Calculated properties

crystal & space group & system & theory & remark & result & measured \\
\hline
Ta4MnS8 & P63/mmc & +4.5% shear strain between [1-100] and [11-20] & DFT-PBEsol & not the ground state & net magnetization 0.3 μB per atom & - \\
monoclinic Al$_6$Sn & No. 12 & - & PET-OMat-S (machine-learned potential) & - & incompressibility 61 GPa & - \\
tetragonal Ni$_2$FeMn & No. 123 & biaxially strained by -1% in the (001) plane & RPBE & - & net magnetization 0.0 μB per atom & - \\
orthorhombic iron monoboride & No. 62 & uniaxial [100] strain of -1.5% & DFT-PBEsol & - & lattice parameter along the a axis 5.236 Å; unit-cell edge length b 2.967 Å; c 3.965 Å; calculated density 7.188 g/cm^3; mean nearest-neighbor separation 1.957 Å; shortest Fe–X distance (X in the first shell) 2.109 Å & FeB (Pnma): a = 5.501, b = 2.948, c = 4.06 Å (powder X-ray diffraction, on the paper's own axes); unstrained FeB (orthorhombic, Pnma): density = 6.73 g/cm³ \\
monoclinic HgCd$_4$S$_2$Te$_3$ & No. 8 & biaxially strained by +1% in the (100) plane & DFT-PBE & - & lattice parameter along the a axis 14.90 Å; unit-cell edge length b 4.548 Å; c 11.11 Å; calculated density 5.639 g/cm^3; mean nearest-neighbor separation 2.668 Å; shortest Hg–X distance (X in the first shell) 2.685 Å & - \\
PbCl2-type barium diiodide & - & uniaxial [100] strain of +1.5% & DFT-PBE & - & maximum distance from Ba to its first-shell neighbors 3.650 Å; mean ε$_{trans}$ -0.531 % & - \\
GeSi5N8 & Pm & +3% uniaxial strain along [010] & DFT-PBE & - & maximum distance from N to its first-shell neighbors 1.849 Å; mean ε$_{trans}$ -0.552 % & - \\
NbHfO₄ & No. 14 & - & DFT (r2SCAN) & - & formation enthalpy -3.2 eV atom⁻¹ & - \\
trigonal ScRhLi$_2$O$_4$ & No. 164 & at p = 5 GPa & DFT-PBEsol & - & lattice parameter along the a axis 3.125 Å; c 10.95 Å; calculated density 4.047 g/cm^3; mean nearest-neighbor separation 1.819 Å; shortest O–X distance (X in the first shell) 1.736 Å; maximum distance from O to its first-shell neighbors 1.740 Å & - \\
rhombohedral Ti$_2$CN & No. 166 & (0001) plane strained biaxially by +3%, remaining dimensions unchanged & DFT (LDA) & - & DOS within ~0.2 eV of E$_F$ 0.342 states/eV per atom; average band velocity magnitude at E$_F$ 5.723 10⁵ m/s & - \\
Ba3P2O8 & R-3m & - & MACE-MPA-0 (machine-learned potential) & - & formation enthalpy -3.0 eV atom⁻¹ & formation enthalpy = -4174 kJ/mol (298.15 K) \\
monoclinic ordered WS$_{1.25}$Se$_{0.75}$ & No. 6 & Pm ordering, 18% unlike pairs & PET-OMAD-S+D3(BJ) (machine-learned potential) & - & configurational energy relative to the ordered Pm structure containing 25% unlike pairs 3.315 meV/atom & - \\